Simulation summary

orthorhombic TaNCl [Pmmn] | r²SCAN+rVV10 | isolated-layer ionization energy IE (work function if metallic) 4.75 eV | work function difference ΔΦ between the two faces of a free-standing layer 0.00 eV | theoretical band gap increase from bulk to freestanding monolayer 0.00 eV | 2D magnetization M2D of a freestanding layer 0 μB per nm² | energy cost of exfoliation per unit area (ΔE_exf) 16.2 meV Å⁻²
tetragonal La5Pt2As [I4/mcm] | PBE | mean atomic volume 28.3 Å^3/atom
monoclinic Co3Mn2O6(OH)4 [Cm], pH: 7 | a Pourbaix diagram (r²SCAN+rVV10, with tabulated energies of ions and oxides) | Gibbs free energy relative to the stable Pourbaix phases at 1.23 V and pH 7 0.00 eV/atom | fraction of non-O, non-H atoms dissolved or released as gas at pH 7 and 1.23 V 0.0 % | volume of O-bearing solid corrosion products normalized to the volume of material consumed (pH 7, 1.23 V) 0.0
monoclinic CaFeO2Cl [P2_1/m] | r²SCAN+U | mean atomic volume 14.9 Å^3/atom; vs lab value: CaFeO2Cl (C2/m): volume = 16.21 Å³/atom (diffraction)
tetragonal Sr2FeO2(BO3) [P-42_1m] | r²SCAN+U | maximum magnetic moment on an individual atom 3.79 μ_B | magnetisation μ0M 0.00 T | FM stabilisation energy against the most favourable competing order -187 meV per magnetic atom
Ba2CoO3 [P-1] | r²SCAN+U | maximum magnetic moment on an individual atom 2.40 μ_B | magnetisation μ0M 0.00 T | FM stabilisation energy against the most favourable competing order -15 meV per magnetic atom
tetragonal Ra2FeMoO6 [I4/mmm] | r2SCAN | heat of formation -2.46 eV/atom
monoclinic Cs2SiSe4 [C2/m] | PBE | theoretical smallest direct band-gap energy Eg,dir 1.99 eV
Cd2AuScTe4 [P-3m1] | r2SCAN | heat of formation -0.68 eV/atom
tetragonal Be7P2Se4 [P-4m2] | diffusion Monte Carlo on cohesion (with LDA's fixed nodes, against r²SCAN) | cohesive energy correction ΔE_coh from diffusion quantum Monte Carlo -0.20 eV/atom
cubic ruthenium ditelluride | r2SCAN | heat of formation -0.39 eV/atom; vs lab value: formation enthalpy = -121.1 kJ/mol (powder, 298.15 K, Knudsen effusion mass spectrometry at 860-1030 K)
monoclinic Ba2AcBiO6 [P2_1/c] | r2SCAN | heat of formation -2.56 eV/atom
LiVO2 [C2/m] | r²SCAN+U | maximum magnetic moment on an individual atom 1.48 μ_B | magnetisation μ0M 0.00 T
CrVCl4 [C2/c] | r²SCAN+U+rVV10 | heat of formation -1.48 eV/atom
tetragonal Ag3CuF6 [I4/m] | r2SCAN | theoretical energy gap 0.45 eV
orthorhombic GdReO4I2 [C222_1] | r2SCAN | maximum magnetic moment on an individual atom 6.92 μ_B | magnetisation μ0M 0.00 T | FM stabilisation energy against the most favourable competing order -1 meV per magnetic atom
cubic RuPdGa2 [Fm-3m] | r2SCAN | heat of formation -0.45 eV/atom
MgZnTi2O6 [R3] | r2SCAN | weight gain in the first step of silicon uptake 5.0 %
orthorhombic CaLaOCl3 [Cmmm] | r²SCAN+rVV10 | ρ 3.62 g/cc | cohesive energy 5.21 eV/atom
monoclinic NiOsO3(OH) [P2_1] | r²SCAN+U | largest altermagnetic band splitting 0.33 eV | avg. altermagnetic splitting ΔE_avg 0.051 eV | altermagnetic (AM) stabilisation energy ΔE = min(E_non-AM) − min(EAM) 13.8 meV per magnetic atom
LiMgAlF6 [P312] | HSE06 | mean atomic volume 9.7 Å^3/atom
CuMnO(PO4) [C2/c] | r2SCAN | ρ 4.38 g/cc | energy relative to the most stable decomposition products 20 meV/atom | cohesive energy 4.99 eV/atom
cristobalite-type phosphorus oxynitride [I2_12_12_1] | HSE06 | theoretical smallest direct band-gap energy Eg,dir 7.24 eV
rhombohedral LaMoN3 [R3c] | r2SCAN | ρ 7.00 g/cc | energy relative to the most stable decomposition products -7 meV/atom | cohesive energy 5.88 eV/atom